Computed values

rhombohedral In2NAs [R3m], -1.5% isotropic strain within the (11-20) plane by DFT-PBE (remark: doubtful) → average band velocity magnitude at EF 3.683 10⁵ m/s
tetragonal HgInO2 (mercury indium oxide) [P4mm] by r2SCAN+D4 (remark: doubtful) → average band velocity magnitude at EF 4.644 10⁵ m/s
CsCl-type IrAl by revPBE → average band velocity magnitude at EF 4.601 10⁵ m/s
FeCl2 [Fm-3m] by r2SCAN+rVV10 (remark: not the ground state) → average band velocity magnitude at EF 0.398 10⁵ m/s, spin polarization around the Fermi energy -100 %, highest spin moment of any atom 3.632 μ_B; vs observed: FeCl2 (R-3m): ordered moment 4.5 μB (for Fe, neutron diffraction)
orthorhombic ordered Ta0.5Nb0.5As0.5P0.5 [Imm2], +1.5% isotropic strain within the (001) plane by WC → average band velocity magnitude at EF 3.354 10⁵ m/s
rock-salt NbN by DFT (r2SCAN) → average band velocity magnitude at EF 9.082 10⁵ m/s
TaTiN2 [P4/mmm] by SCAN → average band velocity magnitude at EF 9.372 10⁵ m/s
SrPb3 [Pm-3m], +3% biaxial strain in the (111) plane, other dimensions held by DFT (r2SCAN) (remark: doubtful) → average band velocity magnitude at EF 5.093 10⁵ m/s
TiO [P63/mmc] by DFT-PBEsol → average band velocity magnitude at EF 2.005 10⁵ m/s, energy per atom referenced to the C2/m structure 68.46 meV atom⁻¹
Ag2NiAl [P3m1], at 2.5 GPa by DFT (r2SCAN) (remark: doubtful) → average band velocity magnitude at EF 5.816 10⁵ m/s
hexagonal Cu-Pt compound CuPt [P-6m2], lattice fixed to that of NiPt by DFT-PBEsol → average band velocity magnitude at EF 7.236 10⁵ m/s
hexagonal TaN (tantalum nitride) [P6_3mc] by DFT-PBE (remark: doubtful) → average band velocity magnitude at EF 2.876 10⁵ m/s
4H-Ag, initial symmetry P63/mmc by PW91 (remark: doubtful) → average band velocity magnitude at EF 13.66 10⁵ m/s
cubic Ti-Ta-Ru compound TiTaRu2 [Fm-3m], at p = 12 GPa by DFT-PBE → average band velocity magnitude at EF 3.658 10⁵ m/s
trigonal AuAlO2 (gold aluminum oxide) [P3m1] by r2SCAN+rVV10 → average band velocity magnitude at EF 1.382 10⁵ m/s
rhombohedral In2NSb [R3m], under uniaxial strain of +1.5% in the [11-20] direction, other dimensions fixed by DFT (r2SCAN) (remark: doubtful) → average band velocity magnitude at EF 4.819 10⁵ m/s
orthorhombic Au-Ag compound AuAg3 [Cmmm], under uniaxial strain of +3% in the [001] direction, other dimensions fixed by DFT (LDA) (remark: doubtful) → average band velocity magnitude at EF 10.95 10⁵ m/s
orthorhombic Co-Au-Ag compound CoAuAg2 [Pmm2], lattice fixed to that of IrAuAg2 by optB88-vdW (remark: doubtful) → average band velocity magnitude at EF 2.331 10⁵ m/s
orthorhombic HfMoP2 (hafnium molybdenum phosphide) [Imm2], -2.4% [001] uniaxial strain by SCAN → average band velocity magnitude at EF 3.342 10⁵ m/s
PbGeNAs [P3m1] by DFT-PBE (remark: doubtful) → average band velocity magnitude at EF 9.698 10⁵ m/s
hexagonal ordered Hf0.5Ti0.5N [P-6m2], lattice fixed to that of HfZrN2 by DFT (r2SCAN) (remark: doubtful) → average band velocity magnitude at EF 3.517 10⁵ m/s
Heusler Co2MnSb by rSCAN → average band velocity magnitude at EF 8.002 10⁵ m/s, highest spin moment of any atom 3.659 μ_B
B2 TiCu, starting prototype: CsCl by DFT-PBEsol → average band velocity magnitude at EF 2.636 10⁵ m/s, highest spin moment of any atom 0.450 μ_B
InBNSb [P3m1], -0.75% biaxial strain in the (11-20) plane by DFT-PBE (remark: doubtful) → average band velocity magnitude at EF 3.847 10⁵ m/s
AuAg2 [Fm-3m] by DFT-PBE → average band velocity magnitude at EF 11.13 10⁵ m/s, c11 64.53 GPa, c12 71.58 GPa, c44 -4.57 GPa
L12 Ni3Ge by DFT-PBEsol → average band velocity magnitude at EF 1.647 10⁵ m/s
CoRuAl [F-43m] by DFT (LDA) → average band velocity magnitude at EF 2.103 10⁵ m/s, highest spin moment of any atom 1.437 μ_B
hcp Pb by DFT-PBEsol (remark: doubtful) → average band velocity magnitude at EF 10.47 10⁵ m/s
L12 Pd3Fe by DFT-PBE (remark: doubtful) → average band velocity magnitude at EF 2.906 10⁵ m/s
Mo3Co [Cmmm] by DFT (LDA) → average band velocity magnitude at EF 4.360 10⁵ m/s
tetragonal Ni-Ag compound NiAg3 [P4/mmm] by LAK → average band velocity magnitude at EF 6.126 10⁵ m/s
awaruite (Ni3Fe) by DFT-PBEsol (remark: doubtful) → average band velocity magnitude at EF 3.255 10⁵ m/s